DFT results

formula & symmetry & case & theory & remark & result & measured \\
\hline
TlCu2InCl6 & R-3, #148 & - & vdW-DF-cx & - & softest optical mode frequency at q = 0 (negative if unstable) 19.57 cm-1 & - \\
CaLa2Mg & P4/mmm, #123 & fixed CaLa2Zn cell & PBEsol & - & bulk resistivity at room temperature 59.0 μΩ cm & - \\
BaNiZnAl2 & I4mm, #107 & - & PET-OMat-S (machine-learned potential) & - & B0 46 GPa & - \\
InS & Fm-3m, #225 & - & r2SCAN+D3(BJ) & - & average DOS within approximately ±0.2 eV of the Fermi level 0.461 states/eV per atom; mean Fermi speed 8.070 10⁵ m/s; ΔE relative to R-3m 141.5 meV/atom & - \\
Zn2SnS2Se & P3m1, #156 & - & PBEsol & - & softest optical mode frequency at q = 0 (negative if unstable) 14.76 cm-1 & - \\
In3Al4SbAs6 & Cm, #8 & - & LDA & doubtful: the gap is so narrow that the bands may be inverted & electron band mass 0.04 m0 & - \\
BeO & I4/m, #87 & - & r2SCAN & - & volume 8.0 A^3/atom & BeO (P63mc): volume = 6.90 Å³/atom (diffraction) \\
ordered Sn0.75Ge0.25O2 & P-4m2, #115 & +2% biaxial strain parallel to (110) & r2SCAN & - & softest optical mode frequency at q = 0 (negative if unstable) 57.21 cm-1; ⟨ε∞⟩ 3.877; orientationally averaged refractive index in the long-wavelength limit 1.969 & - \\